DFT results

niobium vanadium oxide (Nb2VO6) (P42/mnm, no. 136)
functional: r2SCAN
remark: not the ground state
lattice constant a: 4.766 Å
lattice constant c: 9.067 Å

indium sulfide (In5S8) (I-4m2, no. 119)
functional: r2SCAN
lattice constant a: 7.595 Å
lattice constant c: 10.74 Å

Sr-Ag-Zn compound Sr2Ag3Zn (Fmmm, no. 69), barium at the strontium position (BaSr) (next to 8 Ag and 4 Zn), sublattice concentration 1/12
functional: r2SCAN
lattice constant a: 8.420 Å
lattice constant b: 9.342 Å
lattice constant c: 16.23 Å
mean distance from the doped site to its 12 nearest neighbours: 3.461 Å
change in volume per atom: 0.930 %

V2GaC (P63/mmc), Nb substituting for V, 1 in 16
functional: r2SCAN
lattice constant a: 2.934 Å
lattice constant c: 12.83 Å
mean distance from the doped site to its 3 nearest neighbours: 2.128 Å
change in volume per atom: 1.566 %

Ag-In-Sn compound Ag5InSn (P4/mmm, no. 123)
functional: r2SCAN
lattice constant a: 4.169 Å
lattice constant c: 8.122 Å

C2Hf4InSb (P-6m2, no. 187)
functional: r2SCAN
lattice constant a: 3.358 Å
lattice constant c: 14.30 Å
density: 11.59 g/cm³
mean distance to the nearest neighbour: 2.477 Å
shortest distance between two atoms: 2.281 Å

ordered TiMnCoGa0.5Al0.5 (P-4m2, no. 115)
functional: r2SCAN
remark: doubtful
lattice constant a: 4.243 Å
lattice constant c: 6.012 Å

barium platinum sulfide (BaPtS6) (P-1, no. 2)
functional: r2SCAN
lattice constant a: 5.598 Å
lattice constant b: 5.967 Å
lattice constant c: 7.721 Å

HfPt2S3Se3 (P3m1)
functional: r2SCAN+D3(BJ)
lattice constant a: 3.640 Å
lattice constant c: 16.45 Å

ordered In0.75Ga0.25As0.625Sb0.375 (Pm, no. 6), silicon at the arsenic position (SiAs) (site 3 of 5), sublattice concentration 1/10
functional: r2SCAN
lattice constant a: 8.708 Å
lattice constant b: 4.320 Å
lattice constant c: 12.44 Å
mean distance from the doped site to its 4 nearest neighbours: 2.585 Å
change in volume per atom: -0.535 %

ordered Rb1.5K0.5ZnPb (Pm, no. 6)
functional: HSE06
lattice constant a: 7.011 Å
lattice constant b: 6.728 Å
lattice constant c: 7.226 Å
density: 4.291 g/cm³
mean distance to the nearest neighbour: 3.273 Å
β of the conventional cell: 107.4 °

NbS5TeW2 (Cm, no. 8), arsenic at the sulfur position (AsS) (site 2 of 5), As doping level: 6.67%
functional: r2SCAN+D3(BJ)
lattice constant a: 12.69 Å
lattice constant b: 3.307 Å
lattice constant c: 10.01 Å
mean distance from the doped site to its 3 nearest neighbours: 2.558 Å
change in volume per atom: 0.132 %

copper silver oxide (Cu3AgO4) (Pmmm, no. 47)
functional: r2SCAN
lattice constant a: 3.079 Å
lattice constant b: 5.314 Å
lattice constant c: 5.674 Å
density: 6.483 g/cm³
mean distance to the nearest neighbour: 1.942 Å
mean distance from Cu to its 4 nearest neighbours: 1.942 Å

Al4In2N3P3 (P3m1, no. 156), germanium at the aluminum position (GeAl) (site 4 of 4), sublattice concentration 1/12
functional: r2SCAN
lattice constant a: 3.630 Å
lattice constant c: 17.92 Å
mean distance from the doped site to its 4 nearest neighbours: 2.303 Å
change in volume per atom: 0.664 %

ordered Ge0.5Si0.5O2 (Cc, no. 9)
functional: r2SCAN
lattice constant a: 9.087 Å
lattice constant b: 4.835 Å
lattice constant c: 8.775 Å
density: 3.117 g/cm³
mean distance to the nearest neighbour: 1.632 Å
β of the conventional cell: 114.4 °

hafnium triselenide (P21/m, no. 11), gold at the hafnium position (AuHf), sublattice concentration 1/8
functional: rVV10
lattice constant a: 5.480 Å
lattice constant b: 3.807 Å
lattice constant c: 9.612 Å
mean distance from the doped site to its 8 nearest neighbours: 2.981 Å
change in volume per atom: 1.870 %

Fe-Co-Ga compound FeCo4Ga3 (P4/mmm, no. 123), osmium at the iron position (OsFe), sublattice concentration 1/4
functional: r2SCAN
lattice constant a: 2.866 Å
lattice constant c: 11.44 Å
mean distance from the doped site to its 8 nearest neighbours: 2.481 Å
change in volume per atom: 1.466 %

scandium manganese cobalt carbide (ScMnCo2C) (P2/m, no. 10), iron at the cobalt position (FeCo), sublattice concentration 1/12
functional: PBEsol
lattice constant a: 3.785 Å
lattice constant b: 3.786 Å
lattice constant c: 3.809 Å
mean distance from the doped site to its 2 nearest neighbours: 1.889 Å
change in volume per atom: 0.203 %

In2Si2O7 (Fd-3m), Re substituting for In, 1 in 8
functional: r2SCAN
lattice constant a: 9.406 Å
mean distance from the doped site to its 2 nearest neighbours: 2.053 Å
change in volume per atom: -0.815 %

O8Se2SrU (P-1, no. 2)
functional: PBEsol
lattice constant a: 5.697 Å
lattice constant b: 6.774 Å
lattice constant c: 11.27 Å
measured: a = 5.672, b = 6.763, c = 11.262 Å (single crystal, 193 K, single-crystal X-ray diffraction, on the paper's own axes)

Zr-Au-Al compound ZrAuAl2, (001)-oriented film, ca. 13 Å thick, in the ordered crystal's own setting
functional: PBEsol
lattice constant a: 4.089 Å
lattice constant b: 10.23 Å
mean distance to the nearest neighbour: 2.653 Å
height between the outermost atoms: 12.52 Å

La3In4Ge (I4/mcm)
functional: r2SCAN
lattice constant a: 8.682 Å
lattice constant c: 12.17 Å
measured: a = 8.517, c = 11.902 Å (single crystal, single-crystal X-ray diffraction)

yttrium indium gallium nitride (YIn6GaN8) (P-42m, no. 111)
functional: r2SCAN
lattice constant a: 4.965 Å
lattice constant c: 9.928 Å

NiAuIn4 (P4/mmm)
functional: r2SCAN
lattice constant a: 4.450 Å
lattice constant c: 6.504 Å

titanium zinc carbide (Ti3ZnC2) (P63/mmc, no. 194)
functional: r2SCAN
lattice constant a: 3.064 Å
lattice constant c: 18.51 Å
measured: a = 3.094, c = 18.721 Å (powder XRD)

lanthanum yttrium antimonide (LaY5Sb6) (C2/m, no. 12)
functional: r2SCAN
lattice constant a: 7.682 Å
lattice constant b: 13.31 Å
lattice constant c: 7.684 Å
density: 5.894 g/cm³
mean distance to the nearest neighbour: 3.103 Å
β of the conventional cell: 109.5 °

niobium titanium carbide (NbTi5C6) (C2/m, no. 12)
functional: r2SCAN
lattice constant a: 5.333 Å
lattice constant b: 9.240 Å
lattice constant c: 5.336 Å
density: 5.417 g/cm³
mean distance to the nearest neighbour: 2.164 Å
β of the conventional cell: 109.5 °

dipotassium ditelluride (P63/mmc, no. 194), iodine at the tellurium position (ITe), sublattice concentration 1/16
functional: r2SCAN
lattice constant a: 5.575 Å
lattice constant c: 12.59 Å
mean distance from the doped site to its nearest neighbour: 3.516 Å
change in volume per atom: 0.641 %

As3In6P2Sb (Pmm2, no. 25)
functional: r2SCAN
lattice constant a: 4.321 Å
lattice constant b: 13.01 Å
lattice constant c: 6.103 Å
density: 5.312 g/cm³
mean distance to the nearest neighbour: 2.613 Å
mean distance from In to its 4 nearest neighbours: 2.651 Å

Si11C (P3m1)
functional: r2SCAN
lattice constant a: 3.718 Å
lattice constant c: 18.56 Å

epsilon-ditungsten carbide, antimony at the tungsten position (SbW), sublattice concentration 1/18
functional: r2SCAN
lattice constant a: 5.254 Å
lattice constant c: 4.791 Å
mean distance from the doped site to its 3 nearest neighbours: 2.371 Å
change in volume per atom: 2.165 %

Rh-Sn compound Rh3Sn (Pm-3m, no. 221), indium at the tin position (InSn), sublattice concentration 1/8
functional: r2SCAN
lattice constant a: 3.924 Å
mean distance from the doped site to its 12 nearest neighbours: 2.785 Å
change in volume per atom: -0.007 %